Computed values

crystal & symmetry & system & method & remark & result & expt. \\
\hline
Ag1 Al1 O2 & Pna2$_1$ & +0.5% (001) biaxial strain & r2SCAN & - & theoretical energy band gap 1.2 eV & unstrained Ag1 Al1 O2 (Pna21): band gap 2.83 eV \\
Ge1 Hg1 Li2 S2 Se2 & Fmm2 & +2% (001) biaxial strain & evGW0@r²SCAN & - & theoretical minimum direct energy gap 2.561 eV & - \\
CuAu-ordered InGaP2 & P-4m2 & -2.4% biaxial strain in the (001) plane & PBEsol & without LO-TO splitting & highest Γ-point phonon frequency 351 1/cm & unstrained InGaP2 (alloy, F-43m): highest zone-centre phonon 372 cm⁻¹ (infrared transmission) \\
Co1 Hf2 In1 & P4/mmm & ferromagnetic (001) sheets with alternating magnetization & PBEsol & - & a 3.019 Å; lattice constant c 7.924 Å; ρ 12.21 g/cm^3; average nearest-neighbor distance 2.772 Å & - \\
Hf3AlN2 & Immm & - & PBEsol & without LO-TO splitting & highest Γ-point phonon frequency 557 1/cm & - \\
BaAgSbO4 & P-42c & - & PBEsol & - & m$_e$* 0.48 m₀ & - \\
Ge1 Sn3 Te4 & P2/c & +3% strain applied along the [001] axis & mBJ & doubtful: so small a gap may close between the k-points & median optical transition energy 1.674 eV & - \\
Co1 Ir2 Si3 Ti3 & P3m1 & lattice fixed to that of Ti$_3$CoNi$_2$Si$_3$ & PBEsol & - & theoretical energy band gap 0.0 eV & - \\
Ag1 Co1 W2 & Pmm2 & under an applied pressure of 4 GPa & r2SCAN & - & a 2.687 Å; cell length b 4.390 Å; lattice constant c 4.868 Å; ρ 15.45 g/cm^3; average nearest-neighbor distance 2.672 Å & - \\
Ca2Ni4AgP3 & P-4m2 & - & PET-OMat-S (machine-learned potential) & - & volume 15 Å³ per atom & - \\
MgHgZnTe3 & Imm2 & +3.6% shear strain between [010] and [001] & PBEsol & - & orientationally averaged effective hole mass (harmonic average) 0.180 m₀; energy relative to the unstrained structure 2.591 meV/atom; shearing stress (τ) 0.729 GPa & - \\
WIr & Cmmm & - & r2SCAN & - & first-shell Ir bond distance (max.) 2.779 Å & - \\
Au1 Ga1 Nb1 & P6$_3$/mmc & - & PET-MAD-S 1.6 (machine-learned potential) & - & volume 17 Å³ per atom & - \\
S2 Sn1 & - & sheet & r2SCAN & - & EA 5.1 eV & - \\
Ag2 O4 U1 & Cmmm & - & MACE-MPA-0 (machine-learned potential) & - & lowest zone-center optical phonon frequency (negative if imaginary) -43.63 1/cm & - \\
IrRhCoCu & P3m1 & - & LDA & - & mean density of states in a window of roughly ±0.2 eV centred on E$_F$ 1.112 states/eV per atom; average electron speed at the Fermi level 3.005 10⁵ m/s; spin polarization near E$_F$ 15.81 %; largest local spin magnetic moment μ$_{spin}$ 1.580 μ_B & - \\